{"formula": "As1 Cl3", "sg": "P2₁2₁2₁, #19", "case": "ε = -3% along [001], all other strain components zero", "xc": "HSE06@PBE", "calculated band gap [eV]": 4.83}
{"formula": "Pb3Se2Te", "sg": "P-3m1", "xc": "DFT-PBE", "calculated band gap [eV]": 0.57}
{"formula": "cubic perovskite CsCaBr3", "sg": "Pm-3m", "xc": "PBEsol0", "calculated band gap [eV]": 6.13}
{"formula": "Mn3 N1 Sn1", "sg": "R-3m, #166", "xc": "DFT-PBE", "calculated band gap [eV]": 0.00}
{"formula": "ordered Ta₀.₅Nb₀.₅Sb", "sg": "Imm2, #44", "xc": "revTPSS", "calculated band gap [eV]": 0.00}
{"formula": "CdS", "sg": "P63mc", "case": "on the lattice of CdSe", "measured": "unstrained CdS (wurtzite, P63mc): band gap = 2.5 eV", "xc": "hybrid DFT (HSE06)", "calculated band gap [eV]": 1.92}
{"formula": "Ba1 Hf1 Mg1 O6 Ti1", "sg": "F-43m, #216", "xc": "AM05", "calculated band gap [eV]": 1.63}
{"formula": "cubic BaSnO3", "sg": "Pm-3m", "measured": "band gap = 2.95 eV (cubic perovskite, single crystal, optical transmission)", "xc": "DFT-PBE", "remark": "doubtful", "calculated band gap [eV]": 0.42}
{"formula": "ordered In₀.₂₅Ga₀.₇₅S", "sg": "P3m1, #156", "xc": "PBE+D3", "calculated band gap [eV]": 1.22}
{"formula": "ordered InP₀.₅Sb₀.₅", "sg": "R3m, #160", "case": "-1.5% [0001] uniaxial strain", "xc": "vdW-DF-cx", "calculated band gap [eV]": 0.00}
{"formula": "Al2 Ga1 In1 N4", "sg": "Pm, #6", "xc": "DFT-PBEsol", "calculated band gap [eV]": 1.70}
{"formula": "Hf1 S3 Se3 Zr1", "sg": "Pm, #6", "xc": "HSE06@PBE", "calculated band gap [eV]": 0.90}